Q: What does r²SCAN give for Zr8ON10 (R-3m)?
A: The theoretical density is 6.31 g cm⁻³, the decomposition energy ΔE_d (compound minus competing phases) is 74 meV/atom and the atomization energy per atom is 6.95 eV/atom.

Task: estimate the r2SCAN+rVV10 result for Mo2W3Mg4N10H2 (P6_3/mmc).
Answer: E 344 GPa

Q: What does r²SCAN give for Fe3MoB4 (Pm)?
A: The formation energy per atom is -0.29 eV/atom.

Q: What does the study of a defect (r2SCAN, against HSE06's band edges) give for hydrogen in an interstitial position in SnSr4Se2S3 (R-3m)?
A: The E_f(defect) at E_F = (E_V + E_C)/2 for the most favorable chemical potentials is 1.75 eV.

Task: estimate the HSE result for Al2ZnCuLiS5 (C222_1).
Answer: calculated electronic band gap 3.17 eV

Measurements on Al5C3N (P63mc) find a volume of 11.22 Å³/atom (diffraction).
Q: What does r2SCAN+rVV10 give for Al5C3N (P6_3/mmc)?
A: The cell volume per atom is 11.1 Å3/atom.

Task: estimate the r²SCAN result for a RuSi15C16(0001) slab (P3m1) (remark: may be polar).
Answer: surface energy σ 3.00 J m-2

Task: estimate the r²SCAN result for NaLaTiO4 (P4/nmm).
Answer: cell volume per atom 13.2 Å3/atom

Task: estimate the G0W0@r2SCAN result for MgLiCs2AsTe (P2_1/m).
Answer: calculated G₀W₀ quasiparticle band gap 2.76 eV

Task: estimate the r²SCAN result for the (311) surface of TiGe2O6 (Pbcn).
Answer: IP 7.32 eV

Task: estimate the r2SCAN+rVV10 result for InMn2AgTe4 (I-42m).
Answer: theoretical density 5.46 g cm⁻³, decomposition energy ΔE_d (compound minus competing phases) 14 meV/atom and atomization energy per atom 3.28 eV/atom

Q: What does r²SCAN give for Th2Ge3Te (Ama2)?
A: The cell volume per atom is 25.6 Å3/atom.

Q: What does r²SCAN give for NbAg3Se4 (P-42m) (no spin)?
A: The cell volume per atom is 27.0 Å3/atom.

Task: estimate the r²SCAN result for Co4Mo3NbSi4 (Pm).
Answer: formation energy per atom -0.48 eV/atom

Task: estimate the r²SCAN result for a neutral Zn vacancy in ZnHf3N2 (P63/mmc) (Zn-rich).
Answer: defect formation energy 2.20 eV

Task: estimate the r²SCAN result for a SnPd2Li(110) slab (Fm-3m).
Answer: surface energy σ 0.97 J m-2

Q: What does r2SCAN, with faces that a learned potential relaxed and DFT didn't give for La4C9 (I-43d)?
A: The energy of formation of a 5 nm nanocrystal based on surface slabs optimised with an ML potential instead of DFT is -0.118 eV/atom.

Task: estimate the r²SCAN result for Ba6Mg19In4 (C2/m).
Answer: theoretical density 3.41 g cm⁻³, decomposition energy ΔE_d (compound minus competing phases) 12 meV/atom, atomization energy per atom 2.08 eV/atom and electronic density of states at the Fermi level N(E_F) 0.37 per eV per atom

Q: What does r2SCAN+rVV10 give for the (010) surface of Cs2AgH2I2F3 (C2)?
A: The surface energy σ is 0.26 J m-2.

Q: What does r²SCAN give for Mg24HgZn7O32 (P-42m)?
A: The formation energy per atom is -2.55 eV/atom.

Task: estimate the r²SCAN result for ZrTe2O8 (C2/m).
Answer: theoretical density 5.48 g cm⁻³, decomposition energy ΔE_d (compound minus competing phases) 103 meV/atom and atomization energy per atom 4.61 eV/atom

Task: estimate the r²SCAN result for the (011) surface of SnSi9 (P2/c).
Answer: surface energy σ 1.35 J m-2

Q: What does r²SCAN give for Co12WTa3 (Im-3m)?
A: The theoretical density is 12.72 g cm⁻³, the decomposition energy ΔE_d (compound minus competing phases) is 52 meV/atom, the atomization energy per atom is 5.56 eV/atom and the electronic density of states at the Fermi level N(E_F) is 0.57 per eV per atom.

Task: estimate the r²SCAN result for the (010) surface of Ni5Ga2Al (Cmmm) (no spin).
Answer: surface energy σ 2.02 J m-2